Computed values

WC predicts that trigonal diniobium carbide [No. 164] (+1% biaxial strain in the (0001) plane, other dimensions held) has a D(E) averaged from about 0.2 eV below to about 0.2 eV above E_F of 0.496 states/eV per atom.
Measurements on HfN (Fm-3m) find a density of 13.94 g/cm³ (cubic, theoretical density) and a = 4.525 Å (rock-salt). DFT-PBE gives rock-salt HfN [Fm-3m] a mass density of 13.59 g cm⁻³, a mean distance to the closest neighbouring atom of 2.274 Å, a cell length a of 4.548 Å and an average distance from the Hf site to its 6 nearest neighbors of 2.274 Å.
In experiments on Pb0.5Sr0.5TiO3 (alloy), the optical gap is 3.55 eV (film). DFT-PBEsol gives orthorhombic SrPbTi2O6 [No. 44] a calculated electronic band gap of 2.11 eV.
PW91 predicts that tetragonal Al3As2Sb [No. 119] has an average volume per atom of 25.5 Å^3/atom.
DFT-PBEsol predicts that cubic ordered AlSb0.75P0.25 [No. 215] (-2% biaxial strain in the (001) plane) has a strain energy of 6.342 meV/atom and an average of the two in-plane principal stresses (tension taken as positive) of -1.909 GPa.
DFT (LDA) predicts that InAl2GaS6 [R3] (+1.2% biaxial strain in the (11-20) plane) has a conduction-band effective mass of 0.15 m₀.
DFT (LDA) gives tetragonal Au2Ag3Zn3 [No. 99] (remark: doubtful) a D(E) averaged from about 0.2 eV below to about 0.2 eV above E_F of 0.260 states/eV per atom.
DFT-PBE predicts that monoclinic Sr4ScNbO8 [No. 12] has a calculated direct gap E_g,dir of 2.398 eV.
DFT-PBEsol gives tetragonal Mn2PtNi5 [No. 123] a mass density of 10.84 g cm⁻³, a mean distance to the closest neighbouring atom of 2.492 Å, a cell length a of 3.590 Å, a lattice constant c of 7.113 Å and an average distance from the Mn site to its 12 nearest neighbors of 2.531 Å.
DFT (r2SCAN) predicts that trigonal strontium magnesium niobate [No. 164] has an average volume per atom of 12.8 Å^3/atom.
Experimentally, Ge (P63/mmc) has a = 3.986, c = 6.577 Å (nanostructure, synchrotron X-ray diffraction). Experimentally, Ge (diamond, Fd-3m) has a density of 5.32 g/cm³ (298 K). DFT-PBE gives hexagonal-diamond Ge [P63/mmc] a cell length a of 4.065 Å, a lattice constant c of 6.696 Å, a mass density of 5.033 g cm⁻³, a mean distance to the closest neighbouring atom of 2.493 Å and a shortest Ge nearest-neighbor distance of 2.493 Å.
DFT-PBEsol gives trigonal ZrTaNb4N6 [No. 156] a D(E) averaged from about 0.4 eV below to about 0.4 eV above E_F of 0.250 states/eV per atom.